orthorhombic CdBa2As2 (Cmc2_1, orthorhombic) / PBEsol / V/N: 31.4 Å³ per atom; vs experiment: volume = 32.18 Å³/atom (150 K, diffraction)
tetragonal ordered Ta0.5Nb0.5C (P4/mmm, tetragonal) / PBEsol / V/N: 11.0 Å³ per atom
trigonal Al3Tl3P3SbAs2 (P31m, trigonal) / PBEsol / V/N: 25.9 Å³ per atom
GdLaPd2Sb4 (P4mm) / PBE / V/N: 25.0 Å³ per atom
triclinic SrCsCl3 (P1, triclinic) / PET-OMat-S+D3(BJ) (machine-learned potential) / V/N: 36.2 Å³ per atom
orthorhombic SnAlCuO4 (Imma, orthorhombic) / SevenNet-0 (machine-learned potential) / V/N: 11.4 Å³ per atom
low quartz (SiO2) / SevenNet-0 (machine-learned potential) / V/N: 13.4 Å³ per atom; vs experiment: volume = 12.56 Å³/atom (diffraction)
monoclinic Sn3GeHfSiN8 (Pm, monoclinic) / PET-OMat-S (machine-learned potential) / V/N: 15.1 Å³ per atom